Compound	Space group	System	Functional	Remark	Result	experiment
Al₃RhRu₃Ti	P4mm, #99	Mn-for-Ti substitution (MnTi), 1 out of 4	r2SCAN+rVV10	-	DOS near E_F (about ±0.4 eV) 0.565 states/eV per atom; spin polarization near E_F 12.88 %; total magnetic moment per cell 3.46 μ_B; maximum site-projected spin moment 3.700 μ_B	-
AgNiPt₂(11-20) surface	R-3m, #166	d_slab = 5.5 Å	HISS	-	net magnetization 0.50 μB/atom	-
Sr5Se4Te	I4/m	(001) surface, 12.6 Å film	HSE	-	ionization energy 5.06 eV	-
Ba₂Se₃(0 1 0) surface	Cmc2₁, #36	d_slab = 13.2 Å	GGA-PBEsol	-	mean NN distance 2.868 angstrom; film thickness measured between the outermost atomic centers 12.87 angstrom; min. internuclear distance 2.403 angstrom	-
Nb₃Rh	Pm-3n, #223	Cu-for-Rh substitution (CuRh), 1 out of 8	optB88-vdW	-	DOS near E_F (about ±0.4 eV) 0.964 states/eV per atom	-
FeLa₂LiO₆	R-3, #148	Lu-for-La substitution (LuLa), 1 out of 8	GGA-PBEsol	not the ground state	ΔE_sub 0.80 eV	-
MgInBi	Pnma	(001) surface, 12.8 Å film	PET-OMat-S (machine-learned potential)	-	specific surface energy 0.49 J/m²	-
NbO₄V	Cmcm, #63	-	optB88-vdW	-	net magnetization 0.33 μB/atom	-
CGe₃Si₄	Pmm2, #25	P-for-Si substitution (PSi) (site 8 of 8), 12.5% P doping	r²SCAN	-	DOS near E_F (about ±0.4 eV) 0.097 states/eV per atom	-
LaY2BiTe2	C2/m	-	PET-OMAD-S (machine-learned potential)	-	Debye temperature derived from elastic moduli 187.5 K	-
Au₄GaLa₂Si₃	P-4m2, #115	neutral Au vacancy (VAu) (site 3 of 3), 30-atom supercell	optB86b-vdW	-	DOS near E_F (about ±0.4 eV) 0.411 states/eV per atom	-
B₂Ga₂InN₅	P1, #1	-	r²SCAN	-	calculated density 6.025 g/cm³; mean NN distance 1.709 angstrom; lattice parameter a 5.268 angstrom; unit cell dimension b 6.035 angstrom; length of lattice vector c 6.618 angstrom; average bond length from Ga to its 4 closest atoms 1.950 angstrom	-
C40 Si₂W	-	Fe-for-W substitution (FeW), 1 out of 9	r²SCAN	-	ΔE_sub 1.19 eV	-
Hf6Fe2CoN6	Fmmm	-	r²SCAN	-	V/N 11.6 Å³ per atom	-
MgRhZr(0 1 0) surface	Pnma, #62	d_slab = 9.4 Å	r2SCAN+SOC	-	DOS near E_F (about ±0.2 eV) 0.569 states/eV per atom	-
InNb₃(1 1 0) surface	P4/mmm, #123	d_slab = 9.6 Å	LDA	doubtful	DOS near E_F (about ±0.2 eV) 0.988 states/eV per atom	-
CuMoRu₅W	Amm2, #38	-	PET-OMAD-S (machine-learned potential)	-	V/N 13.6 Å³ per atom	-
B-Nb₂O₅	C2/c, #15	-	r²SCAN	-	lattice parameter a 12.80 angstrom; unit cell dimension b 4.890 angstrom; length of lattice vector c 5.576 angstrom; calculated density 5.226 g/cm³; mean NN distance 1.859 angstrom; lattice angle β of the conventional cell 104.6 °	a = 12.73 Å (crystal structure determination, on the paper's own axes), density 5.29 g/cm³ (B, X-ray)
Sn₂SrZn	P2₁/m, #11	-	PET-OMat-S (machine-learned potential)	-	E_form -0.43 eV/atom	-
Ag₂W₃(0 0 1) surface	C2/m, #12	d_slab = 7.9 Å	r²SCAN	-	DOS near E_F (about ±0.2 eV) 0.856 states/eV per atom	-
Ag₂Cu₇(11-20) surface	R-3, #148	d_slab = 4.6 Å	EAM (force field)	-	specific surface energy 1.24 J/m²	-
delta-Al₃Ni₂	P-3m1, #164	Cu-for-Al substitution (CuAl) (6-fold site), 1 out of 18	HSE	-	DOS near E_F (about ±0.4 eV) 0.251 states/eV per atom	-
Br₃CsIn(1 1 0) surface	Fm-3m, #225	d_slab = 16.1 Å	GGA-PBEsol	-	specific surface energy 0.11 J/m²	-
AuHfIn(11-20) surface	P-6m2, #187	d_slab = 4.7 Å	r²SCAN	-	calculated E_g 0.00 eV	-